At the HSE06 level, BaN2Si (C2/c) shows a calculated band gap of 3.35 eV. Experiment gives BaN2Si (Cmce) a band gap of 4.1 eV (powder, diffuse reflectance).

According to HSE06, Se2TlY (P-3m1) has a calculated band gap of 1.02 eV.

According to HSE06, As2BaF22Xe5 (Fmmm) has an energy of formation of -1.60 eV per atom.

According to r2SCAN+rVV10, Ag3KTe3 (Fmmm) has a volume of 30.3 Å³ per atom.